Simulation summary

[DFT-PBEsol] In2AlSb3 [Cm], Ti substituting for In (site 4 of 4), 25% Ti: unit cell dimension a = 14.75 Å, b lattice parameter = 4.483 Å, lattice constant c = 12.79 Å, mean dopant–neighbour distance over the 4 closest atoms = 2.714 Å, change in average atomic volume = -2.137 %
[DFT-PBE] Hg₂K [Imma], (110) facet, 11.2 Å thick: work function φ = 2.76 eV
[PET-OMat-S (machine-learned potential)] Si₇Ge [P4̄3m]: bulk modulus B_0 = 84 GPa
[DFT (r2SCAN)] cesium triiodide (CsI₃) [Pnma], (001) facet, 10.5 Å thick: γ_surf = 0.09 J/m2
[DFT-PBEsol] nickel disilicide (NiSi₂) [R3̄m], Sb dopant on a Si site (Sb_Si), 25% Sb-doped, under -2% (111) epitaxial strain: DOS within ~0.4 eV of E_F = 0.378 states/eV per atom
[MACE-MPA-0 (machine-learned potential)] KNi2Se2 [I4/mmm], (100) surface, 7.7 Å film: γ_surf = 0.18 J/m2
[LAK] magnesium phosphide (Mg₃P₂) [P3̄m1], (112̄0) facet, 10.3 Å thick (remark: doubtful: it includes the strain energy of another functional's geometry): γ_surf = 0.93 J/m2
[LAK] Al₂InYO₆ [R32] (remark: doubtful: it includes the strain energy of another functional's geometry): formation enthalpy = -3.09 eV atom⁻¹
[DFT-PBEsol] half-Heusler PtTiGe, (110) facet, 12.5 Å thick: average nearest-neighbor distance = 2.520 Å, distance between the top and bottom atomic planes of the slab = 10.49 Å, shortest nearest-neighbor distance = 2.471 Å
[PET-MAD-S 1.6 (machine-learned potential)] Al₂In₃ScY₂N₈ [Pm]: shear modulus (VRH average) = 99.69 GPa, E_VRH = 254.8 GPa, ω_max(Γ) of the simulation cell = 668.2 cm⁻¹, mixing enthalpy with respect to R3m YSc₂AlN₄ and R3m YIn₂AlN₄ = 11.13 meV per atom, Poisson's ratio (Voigt–Reuss–Hill average) = 0.278, aggregate compressional wave velocity V_P = 7.094 km/s
[SevenNet-l3i5 (machine-learned potential)] TiNbSi2 [Immm], (010) surface, 4.5 Å film: γ_surf = 1.24 J/m2
[HSE06@PBE] B1 yttrium nitride, (001) facet, 9.7 Å thick: calculated band gap = 1.36 eV [measured: bulk YN (Fm-3m): band gap = 1.5 eV]
[LAK] MoW₃GeSi₇ [Pm], neutral missing Si atom (v_Si) (site 6 of 7), 24-site supercell: DOS within ~0.4 eV of E_F = 0.350 states/eV per atom
[DFT (r2SCAN)] 2H-chromium diselenide, neutral B in an interstitial position (Bᵢ), biaxial ε_∥ = +1% on (0001), 24 atoms/cell (remark: doubtful): total magnetization of the cell = 9 μ_B, maximum site-projected spin moment = 2.481 μ_B
[DFT-PBEsol] Ni3Sn2Sb2 [C2/m], (001) surface, 15.4 Å film: work function φ = 4.47 eV
[DFT (r2SCAN)] Ca2SeTe [R3m]: volume per atom = 39.7 Å3/atom
[PET-OMat-S (machine-learned potential)] AgSe [F-43m], neutral Se vacancy, 32-atom cell, Ag-rich: defect formation enthalpy ΔH_f = 0.02 eV
[DFT (LDA)] SnCuO₂ [P4mm], isolated sheet, 1 monolayer (remark: doubtful): DOS within ~0.2 eV of E_F = 0.327 states/eV per atom
[DFT-PBE] Ni2GeSi [Pmn21], (100) surface, 10.1 Å film: calculated band gap = 0.00 eV
[hybrid DFT (HSE06)] HgZnSeTe [R3m], (112̄0) facet, 8.6 Å thick: calculated minimum direct band gap = 1.847 eV
[hybrid DFT (HSE06)] CuAlHfTiO6 [R3]: calculated band gap = 2.40 eV
[PBE0@PBE] Zn₂SSe [P6₃mc], (101̄0) facet, 16.8 Å thick: electron affinity (EA) = 3.24 eV
[rev-vdW-DF2] orthorhombic GeS [Pnma], sheet, 1 layer: average nearest-neighbor distance = 2.416 Å, distance between the outermost atomic planes = 2.595 Å, unit cell dimension a = 3.670 Å, b lattice parameter = 4.333 Å
[DFT-PBE] B2 IrAl [Pm-3m] (remark: doubtful: it includes the strain energy of another functional's geometry): formation enthalpy = -0.93 eV atom⁻¹ [measured: formation enthalpy = -185.5 kJ/mol, or -0.9613 eV/atom (powder, direct synthesis calorimetry)]
[DFT-PBEsol] SrCaZr2Al8 [R3m], Ti substituting for Zr (next to 12 Al, 1 Ca and 3 Zr), 1 in 8: unit cell dimension a = 5.430 Å, lattice constant c = 27.12 Å, mean dopant–neighbour distance over the 16 closest atoms = 3.163 Å, change in average atomic volume = -0.487 %
[vdW-DF-cx] PtNiGe2 [Pmn21], (100) surface, 3.6 Å film: work function φ = 5.03 eV
[DFT-PBEsol] Nb₄TiCN₄ [C2/m], neutral missing Nb atom (v_Nb) (next to 2 C and 4 N), 30-atom simulation cell, with respect to the elemental phases: defect formation enthalpy ΔH_f = 2.00 eV
[DFT-PBE] AlTaHfC [P3̄m1], neutral missing C atom (v_C) (next to 6 Hf), 32-site supercell: average nearest-neighbor outward relaxation at the defect site = 0.057 Å, largest displacement of a host atom = 0.057 Å
[WC] AlMo₆Si [Pm3̄], neutral antisite Mo on the Al sublattice (Mo_Al), 32-atom simulation cell, with respect to the elemental phases (remark: doubtful: it includes the strain energy of another functional's geometry): defect formation enthalpy ΔH_f = 2.06 eV
[r2SCAN+rVV10] Nb4CN [P21/m], (010) surface, 6.2 Å film (remark: doubtful: it includes the strain energy of another functional's geometry): γ_surf = 3.30 J/m2
[DFT (LDA)] Al₃GaAsSb₃ [R3m] (remark: doubtful: it includes the strain energy of another functional's geometry): formation enthalpy = -0.20 eV atom⁻¹
[HSE06@PBE] GeS2 [P42/nmc], sheet, 1 layer: ionization potential = 6.31 eV